{"formula": "MoP", "sg": "P-6m2", "xc": "DFT (PBE)", "mean density of states in a window of roughly ±0.2 eV centred on E_F [states/eV per atom]": 0.404, "avg. Fermi velocity v_F [10⁵ m/s]": 6.046}
{"formula": "LaTaO4", "sg": "P2/c", "case": "+1% uniaxial strain along [001], other dimensions held", "xc": "DFT (PBEsol)", "remark": "without LO-TO splitting", "top zone-centre optical mode [cm⁻¹]": 774, "measured": "unstrained LaTaO4 (P21/c): highest zone-centre phonon = 832 cm⁻¹ (polycrystal, 97.5% dense, infrared reflectivity fit)"}